[MACE-MPA-0 (machine-learned potential)] La2AgCuAs4 (P-4m2) (remark: without LO-TO splitting): highest-frequency Γ mode without LO–TO splitting = 174 cm-1
[DFT (PBE)] ordered CuIn₀.₅Ga₀.₅O₂ (P6̄m2), under uniaxial strain of +0.75% in the [0001] direction (remark: without LO-TO splitting): highest-frequency Γ mode without LO–TO splitting = 680 cm-1
[DFT (r2SCAN)] rock-salt ZrN (Fm-3m) (remark: without LO-TO splitting): highest-frequency Γ mode without LO–TO splitting = 488 cm-1
[GFN1-xTB (tight binding)] C1 Ge1 Si10 (Cm), under +2.25% shear between [010] and [001] (remark: without LO-TO splitting): highest-frequency Γ mode without LO–TO splitting = 603 cm-1
[PET-MAD-S 1.6 (machine-learned potential)] F9 Lu1 Sc2 (Cmmm) (remark: without LO-TO splitting): highest-frequency Γ mode without LO–TO splitting = 621 cm-1
[DFT (PBE)] ordered InP₀.₅As₀.₅ (P3m1) (remark: without LO-TO splitting): highest-frequency Γ mode without LO–TO splitting = 288 cm-1
[MACE-MPA-0 (machine-learned potential)] ordered Sn₀.₅Si₀.₅C (P4̄m2) (remark: without LO-TO splitting): highest-frequency Γ mode without LO–TO splitting = 637 cm-1
[Tersoff (force field)] Ge9Si (R3m) (remark: without LO-TO splitting): highest-frequency Γ mode without LO–TO splitting = 424 cm-1
[SevenNet-l3i5 (machine-learned potential)] NiAuIn (P3m1) (remark: without LO-TO splitting): highest-frequency Γ mode without LO–TO splitting = 236 cm-1
[MACE-MPA-0 (machine-learned potential)] Ta2Mo2Ge3Si5 (Amm2) (remark: without LO-TO splitting): highest-frequency Γ mode without LO–TO splitting = 350 cm-1
[PET-MAD-S 1.6 (machine-learned potential)] Nb5 Ru7 Ta1 Ti1 (Amm2) (remark: without LO-TO splitting): highest-frequency Γ mode without LO–TO splitting = 249 cm-1
[rigid-ion Morse (force field)] θ-Al2O3 (C2/m) (remark: without LO-TO splitting): highest-frequency Γ mode without LO–TO splitting = 933 cm-1 [experimental value: Al2O3 (corundum, R-3c): highest zone-centre phonon 751 cm⁻¹ (ceramic, Raman backscattering)]
[revPBE+D3(BJ)] monoclinic InSe (C2/m) (remark: without LO-TO splitting): highest-frequency Γ mode without LO–TO splitting = 217 cm-1 [experimental value: InSe (gamma (layered), R3m): highest zone-centre phonon 227 cm⁻¹ (Raman)]
[DFT (PBE)] B2 Ge1 O6 Pb1 (R3̄) (remark: without LO-TO splitting): highest-frequency Γ mode without LO–TO splitting = 1189 cm-1
[PET-OMAD-S (machine-learned potential)] ordered Ca₀.₂Sr₀.₈ (R3̄m) (remark: without LO-TO splitting): highest-frequency Γ mode without LO–TO splitting = 123 cm-1
[DFT (PBE)] ordered Sc₀.₂₅Al₀.₂₅In₀.₅N (P2/m), -1% equibiaxial strain in (001) (remark: without LO-TO splitting): highest-frequency Γ mode without LO–TO splitting = 629 cm-1